At the revPBE level, FeNi [C2/m] shows a calculated energy gap of 0.0 eV.
At the DFT (PBEsol) level, Al2PSb [P3m1] shows a calculated energy gap of 0.3 eV.
According to HSE06@PBE, a (110) film of BaS (about 11 Å thick, with Sr for the outermost Ba) has a calculated energy gap of 2.7 eV.
At the r²SCAN+rVV10 level, a two-dimensional crystal of CdTeMoO6 [P-421m] (number of layers: 2) shows a calculated energy gap of 3.4 eV. As measured, bulk CdTeMoO6 (tetragonal, P-421m) has a band gap of 3.59 eV.
According to DFT (PBEsol), a (1 0 0)-oriented Al3CoRu2 surface [Cmmm] (t_film = 6.2 Å) has a calculated energy gap of 0.0 eV.
At the HSE06@PBE level, the (0 0 1) surface of zinc sulfide (ZnS) [P42/mnm] (t_film = 3.8 Å) shows a calculated energy gap of 4.4 eV. When bulk ZnS (β (cubic)) is measured, the band gap is 3.6 eV (direct).
According to DFT (PBEsol), the (10-10) surface of zincite (zinc oxide) (t_film = 5.6 Å) has a calculated energy gap of 1.3 eV. When bulk ZnO (P63mc) is measured, the band gap is 3.3 eV (298 K).
At the PBE+D3 level, AlB2N2P [Imm2] shows a calculated energy gap of 0.0 eV.
At the HSE06@PBE level, a (0001)-oriented rhombohedral indium oxide surface (t_film = 7.4 Å) shows a calculated energy gap of 2.8 eV. As measured, bulk In2O3 (corundum type, R-3c) has a band gap of 3.0 eV (approximate).
According to DFT (PBE), a (0 1 0)-oriented M-type lutetium tantalate surface (t_film = 16.3 Å) has a calculated energy gap of 3.6 eV.
At the HSE06@PBE level, AlInSe3 [R3c] shows a calculated energy gap of 1.0 eV.
According to HSE06@PBE, ZnMgSe2 [P3m1] has a calculated energy gap of 2.6 eV.
According to DFT-LDA, GaInS2 [P3m1] has a calculated energy gap of 0.7 eV.
According to HSE06@PBE, HfSnO4 [P21/c] has a calculated energy gap of 4.4 eV.
According to DFT (r2SCAN), NbTaN2 [Cmc21] has a calculated energy gap of 0.0 eV.
According to DFT-LDA, Hg3CdI2Br6 [Pmm2] has a calculated energy gap of 1.2 eV.
According to WC, a (1 1 0)-oriented SnLi2Pb surface [Fm-3m] (t_film = 5.0 Å) has a calculated energy gap of 0.0 eV.
At the DFT (PBE) level, InLiAg6S4 [I222] shows a calculated energy gap of 1.4 eV.
At the DFT (PBE) level, zinc-blende cadmium sulfide [F-43m] shows a calculated energy gap of 1.2 eV. As measured, it has a band gap of 2.5 eV (cubic, 298 K).
According to rev-vdW-DF2, a (10-10)-oriented 2H-silicon carbide surface [P63mc] (d_slab = 13.3 Å, hydrogen termination) has a calculated energy gap of 2.7 eV. As measured, bulk SiC (2H, P63mc) has a band gap of 3.2 eV.
At the HSE06@PBE level, the (100) surface of Ga2AlP3 [Imm2] (5.8 Å film) shows a calculated energy gap of 1.1 eV.
According to DFT (PBEsol), a slab cut parallel to the (100) plane of TiTaSi2 (thickness ≈ 7 Å, indices referred to the ordered cell, Nb substituted for the outermost Ti) has a calculated energy gap of 0.0 eV.
According to PBE0, a (0 0 1)-oriented FeSi-type ruthenium monosilicide surface (t_film = 21.3 Å) has a calculated energy gap of 0.0 eV. When bulk RuSi (P213) is measured, the band gap is 0.31 eV (activated resistivity).
At the DFT (r2SCAN) level, a (1 0 0)-oriented Zn2BaP2 surface [I4/mmm] (t_film = 7.9 Å) shows a calculated energy gap of 0.6 eV.